DFT (PBE) gives NaLiTa2O6 (R3) a wavenumber of the lowest-lying optical phonon at the Brillouin zone centre (negative if imaginary) of 121.1 cm^-1, a direction-averaged optical dielectric constant of 4.976, a polarization-averaged long-wavelength refractive index of 2.231 and an optical birefringence (extraordinary minus ordinary) of -0.005. DFT (PBE) predicts that LiZr2NiIn (Cmmm, no. 65) has a longest Zr bond length in the first coordination shell of 3.515 angstrom. DFT (PBEsol) predicts that EuScMn4P4 (P2/m, no. 10) (under uniaxial strain of +2.4% in the [010] direction) has a mean atomic volume of 15.5 Å³ per atom. r2SCAN meta-GGA predicts that CrFe2Al (Fm-3m, no. 225) (remark: doubtful) has a mean atomic volume of 12.1 Å³ per atom. HSEsol predicts that rutile TiO2 (P42/mnm, no. 136) (ε_biax = +2.4% in the (110) plane) has a calculated band gap of 3.12 eV. Experimentally, unstrained TiO2 (rutile, P42/mnm) has a band gap of 3.0 eV (bulk). rev-vdW-DF2 gives Sb2S3 (R-3m) a mean atomic volume of 24.6 Å³ per atom. In experiments on Sb2S3 (Pnma), the volume is 24.22 Å³/atom (128 K, diffraction). DFT (PBEsol) predicts that Ge5SiN8 (R-3m, no. 166) (ε_biax = -0.8% in the (0001) plane) has an a-axis lattice constant of 5.720 angstrom, a length of lattice vector c of 14.14 angstrom, a theoretical density of 6.259 g/cc, an average nearest-neighbor distance of 1.899 angstrom, a shortest Ge nearest-neighbour distance of 1.872 angstrom and a longest Ge bond length in the first coordination shell of 1.985 angstrom. SevenNet-l3i5 (machine-learned potential) predicts that HgCd3S3Te (Cm, no. 8) has a G_Hill of 13.40 GPa and an E_Hill of 36.69 GPa. rigid-ion Morse (force field) predicts that Zn2ZrTiO6 (R3, no. 146) has a mean atomic volume of 11.0 Å³ per atom. MACE-MPA-0 (machine-learned potential) gives CaPdCdGa2 (P4/nmm, no. 129) a single-crystal elastic constant C44 of 24.18 GPa. DFT (PBEsol) gives InGaScAlO6 (Cm, no. 8) (ε_biax = -1.5% in the (001) plane) a CBM effective mass of 0.33 mₑ. PET-MAD-S 1.6+D3(BJ) (machine-learned potential) gives SbAsF6 (Pm) (remark: doubtful: it relaxed to a cell whose proportions differ from the given one's by over 8%) a mean atomic volume of 15.9 Å³ per atom. DFT (PBE) predicts that HfZr4O10 (I4/m) has a calculated Eg^dir of 3.549 eV. r2SCAN meta-GGA predicts that LuNi2Si2 (I4/mmm, no. 139) has a mean density of states in a window of roughly ±0.2 eV centred on EF of 0.560 states/eV per atom. DFT (PBEsol) gives ScInN2 (R-3m, no. 166) (ε_biax = -2.4% in the (0001) plane) a static dielectric constant of 36.5. LAK gives cubic perovskite LaAlO3 (ε_biax = +1% in the (001) plane) a calculated band gap of 3.91 eV. As measured, unstrained LaAlO3 (perovskite) has a band gap of 5.6 eV (d-state bandgap). MACE-MPA-0 (machine-learned potential) predicts that VS2 (Pa-3, no. 205) has an E_form of -0.66 eV atom⁻¹. HSE06+D3(BJ)+SOC predicts that LaAs (F-43m) has a calculated Eg^dir of 2.017 eV. MACE-MPA-0 (machine-learned potential) predicts that D022 TiAl3 has a mean atomic volume of 15.6 Å³ per atom. PET-OMat-S (machine-learned potential) gives CuMg (Pm-3m, no. 221) (sheared by +1.5% between the [001] and [110] axes) an elastic strain energy of 0.647 meV per atom and a shearing stress of 0.890 GPa. DFT (PBEsol) gives TaVN (P4/nmm, no. 129) a mean density of states in a window of roughly ±0.2 eV centred on EF of 0.412 states/eV per atom, a G_Hill of 165.5 GPa, an E_Hill of 419.8 GPa, a single-crystal elastic constant C11 of 536.1 GPa, a single-crystal elastic constant C12 of 229.8 GPa and a single-crystal elastic constant C13 of 174.4 GPa. DFT (PBE) gives simple cubic Sn a mean atomic volume of 29.2 Å³ per atom. When Sn (I41/amd) is measured, the volume is 27.05 Å³/atom (diffraction). RPBE gives C3Si (P3m1, no. 156) a calculated band gap of 1.34 eV. DFT (PBE) predicts that NaLaHf2O6 (Cmmm, no. 65) has a wavenumber of the lowest-lying optical phonon at the Brillouin zone centre (negative if imaginary) of -107.2 cm^-1.